Q: What does DFT (PBE) give for rutile ruthenium(IV) oxide?
A: The average volume per atom is 10.7 Å³ per atom.
Experiment gives it a volume of 10.46 Å³/atom (diffraction).

Task: estimate the DFT (PBE) result for a (110)-oriented slab of rhodium aluminide (slab thickness of about 8 Å).
Answer: D(E) averaged from about 0.2 eV below to about 0.2 eV above E_F 0.423 states/eV per atom

Q: What does DFT (PBEsol) give for AgAuF4 (space group I4/mcm)?
A: The average volume per atom is 14.5 Å³ per atom.
Experimentally, it has a volume of 15.12 Å³/atom (diffraction).

Q: What does DFT (PBEsol) give for a Ta₂W₂CN₃(112̄0) slab (space group No. 156) (film thickness 7.3 Å)?
A: The workfunction is 4.65 eV.

Task: estimate the optB88-vdW result for the (10-10) surface of wurtzite ZnO (space group P63mc) (5.7 Å film).
Answer: theoretical energy band gap 1.57 eV
In experiments on bulk ZnO (P63mc), the band gap is 3.4 eV.

Q: What does DFT (PBE) give for a neutral S vacancy (next to 3 Sn) in WSn3S8 (space group R-3m) (24-atom cell) (remark: doubtful: the average over energy may be far from the value at the Fermi level itself, and can even change the other way)?
A: The D(E) averaged from about 0.4 eV below to about 0.4 eV above E_F is 0.063 states/eV per atom.

Q: What does DFT-LDA give for the (001) surface of clinopyroxene MgGeO3 (space group C2/c) (5.1 Å film) (remark: doubtful: it includes the strain energy of another functional's geometry)?
A: The E_surf is 1.40 J/m².

Q: What does DFT (PBEsol) give for a (110)-oriented slab of boron antimonide (slab thickness of about 8 Å)?
A: The theoretical energy band gap is 0.18 eV.